Calculated properties

r²SCAN+rVV10 predicts that rhombohedral GdH2Cl in R-3m, No. 166 has a barrier to sliding of 1.17 meV/Å² and a barrier to sliding, at the harder gap if there are two of 1.17 meV/Å².

r2SCAN gives orthorhombic Tm2InTe in Cmcm, No. 63 a volume of 27.3 Å³ per atom.

HSE06 predicts that rhombohedral tin sesquioxide in R-3, No. 148 has a calculated least direct gap of 3.51 eV.

r2SCAN predicts that TiCuSi in Pnma has a shear modulus of 84 GPa and a Young's modulus of 215 GPa.

r²SCAN+rVV10 gives the tetragonal Y4SiS3(100) surface in I4/mmm, No. 139 a work function of 2.80 eV.

r2SCAN gives the (010) surface of BiAlO3 in Pcca a surface energy of 0.60 J/m².

r2SCAN gives the monoclinic Mg3Ta2O8(001) surface in C2/c, No. 15 a surface energy of 0.87 J/m².

r2SCAN gives orthorhombic CuHf23N12 in Pmm2, No. 25 (treated as non-magnetic) a formation energy of -1.25 eV per atom.

r²SCAN+rVV10 predicts that tetragonal Rb2TeCl4 in I4/mmm, No. 139 has a magnetic moment of 0.00 μB per atom.

r²SCAN+U, scaled to measurement predicts that clinopyroxene magnesium metagermanate has an energy of Mn²⁺'s emission from r2SCAN+U of 1.83 eV.

r2SCAN gives tetragonal SrRu2Ge2 in I4/mmm, No. 139 a density of 7.50 g/cm³, an energy above competing phases of -101 meV/atom, a cohesive energy of 4.97 eV/atom and a states at Fermi level of 0.36 per eV per atom.

PBEsol gives orthorhombic LaSnBi in Cmcm, No. 63 a formation energy of -0.78 eV per atom.

the study of adsorption in HSE06 (starting from r²SCAN+rVV10's structures) predicts that the orthorhombic copper(I) dicyanamide(110) surface in Cmcm, No. 63 has an adsorption energy of CO by HSE06 of -0.20 eV.

r²SCAN+rVV10 predicts that rhombohedral NbBS in R-3m, No. 166 has a bulk modulus of 83 GPa.

RPBE predicts that the L12 Cu3Au(110) surface has a surface energy of 1.09 J/m².

r²SCAN+rVV10 gives orthorhombic zirconium nitride bromide in Pmmn, No. 59 a formation energy of -1.91 eV per atom.

r2SCAN gives the monoclinic WNi(10-1) surface in P21/m, No. 11 (treated as non-magnetic) a work function of 4.30 eV.

RPBE predicts that NiAs-type PtSn (compare: elements) has a volume in RPBE of 21.32 Å³ per atom and a formation energy in RPBE of -0.546 eV per atom. Measurements on PtSn (P63/mmc) find a volume of 19.78 Å³/atom (diffraction) and a formation enthalpy of -117.2 kJ/mol (298 K, direct calorimetry).

r²SCAN, against HSE06's band edges predicts that a substitutional aluminum impurity at the hafnium site (Al(Hf)) in orthorhombic hafnium carbodiimide in Pbcn, No. 60 has a defect's acceptor level, above the valence-band top of 0.94 eV, a defect's deepest level, from the nearer band edge of 0.94 eV, a peak of the defect's emission of 2.11 eV and a defect's classical barrier to capture of 1.37 eV.

RPBE gives the hexagonal Hf3Se2(0001) surface in P63/mmc, No. 194 (slab: large) an adsorption energy of H by RPBE of -1.00 eV.

r²SCAN+rVV10 gives Sb2Se2S in R-3m a density of 5.50 g/cm³, an energy above competing phases of 24 meV/atom and a cohesive energy of 3.09 eV/atom.

r2SCAN gives tetragonal MgCuAs in P4/nmm, No. 129 a density of 5.50 g/cm³, an energy above competing phases of 22 meV/atom and a cohesive energy of 3.25 eV/atom.

r²SCAN+rVV10 predicts that triclinic ordered Ge0.4375Si0.5625 in P1, No. 1 has a flatness of the equilibrium shape of 1.04.

r2SCAN predicts that orthorhombic Ti6SiN4 in Cmcm, No. 63 has a formation energy of -1.62 eV per atom.

r2SCAN predicts that the spinel Y2CdS4(100) surface (remark: may be polar) has a surface energy of 0.78 J/m².

r²SCAN+rVV10 predicts that the orthorhombic Zn3TeSe2(132) surface in Imm2, No. 44 has a surface energy of 0.50 J/m².

r2SCAN gives the rhombohedral V3N2(11-23) surface in R-3c, No. 167 a surface energy of 2.23 J/m².

r2SCAN gives a dilute Nb dopant in cubic TiW3 in Fm-3m, No. 225 a heat of solution of Nb of -0.13 eV, a heat of solution of Nb at saturation of -0.13 eV and a change of volume by one atom of Nb of 2.0 Å³.

r2SCAN predicts that La3BiO6 in R-3 has a formation energy of -3.05 eV per atom.

r²SCAN+rVV10 predicts that the (110) surface of HgTe in F-43m has a surface energy of 0.26 J/m².

rev-vdW-DF2 predicts that Ne63Br in Fm-3m (remark: the magnetic order is undecided) has a magnetic moment of 0.02 μB per atom.

r2SCAN predicts that the (11-20) surface of ZrNiIr in P63/mmc (no spin) has a surface energy of 2.17 J/m².